{"compound": "Sc2InN3", "space_group": "P-3m1", "system": "-1% biaxial strain in the (10-10) plane", "method": "PET-OMAD-S (machine-learned potential)", "mean atomic volume [A^3/atom]": 11.4}
{"compound": "FeSi-type RuGe", "system": "at p = 4 GPa", "method": "BLYP", "mean atomic volume [A^3/atom]": 15.4}
{"compound": "LiVF3", "space_group": "R-3", "system": "-3% equibiaxial strain in (0001)", "method": "PBEsol", "mean atomic volume [A^3/atom]": 9.7}
{"compound": "Sn5C4Ge", "space_group": "R3m", "method": "PBEsol", "mean atomic volume [A^3/atom]": 18.6}
{"compound": "BiSb3Se3Te3", "space_group": "R3m", "system": "uniaxial [100] strain of +1.6%", "method": "PBE+D3(BJ)", "mean atomic volume [A^3/atom]": 29.4}
{"compound": "MgLa2S4", "space_group": "Fd-3m", "system": "at p = 3 GPa", "method": "LDA", "mean atomic volume [A^3/atom]": 26.0}
{"compound": "NbPtSi", "space_group": "F-43m", "system": "at 16 GPa", "method": "SevenNet-0 (machine-learned potential)", "mean atomic volume [A^3/atom]": 16.7, "lab value": "NbPtSi (Pnma) at ambient pressure: volume = 15.00 Å³/atom (diffraction)"}
{"compound": "chalcopyrite cadmium germanium arsenide", "method": "PBEsol", "mean atomic volume [A^3/atom]": 25.0}
{"compound": "rock-salt sodium hydride", "method": "PBE", "mean atomic volume [A^3/atom]": 14.2, "lab value": "volume = 14.53 Å³/atom (diffraction)"}
{"compound": "zirconia (ZrO2)", "space_group": "P4_2/nmc", "method": "r2SCAN+rVV10", "mean atomic volume [A^3/atom]": 11.2, "lab value": "volume = 11.13 Å³/atom (diffraction)"}
{"compound": "Si3GeO8", "space_group": "R-3", "method": "PET-OMAD-S+D3(BJ) (machine-learned potential)", "mean atomic volume [A^3/atom]": 7.6}
{"compound": "rock-salt NaBr", "space_group": "Fm-3m", "system": "+1.5% biaxial strain in the (001) plane", "method": "PW91", "mean atomic volume [A^3/atom]": 27.9, "lab value": "unstrained NaBr (Fm-3m): volume = 26.65 Å³/atom (305 K, diffraction)"}
{"compound": "Hf2Sn2PtSe10", "space_group": "P3m1", "method": "rev-vdW-DF2", "mean atomic volume [A^3/atom]": 24.8}
{"compound": "Pt2GeSi", "space_group": "Pmn2_1", "system": "+1.5% equibiaxial strain in (010)", "method": "PBE", "mean atomic volume [A^3/atom]": 16.3}
{"compound": "TaSnS2Se2", "space_group": "P3m1", "method": "PBE+D3(BJ)", "mean atomic volume [A^3/atom]": 21.5}
{"compound": "ZrNbO4", "space_group": "P4/mmm", "method": "LDA", "mean atomic volume [A^3/atom]": 10.3}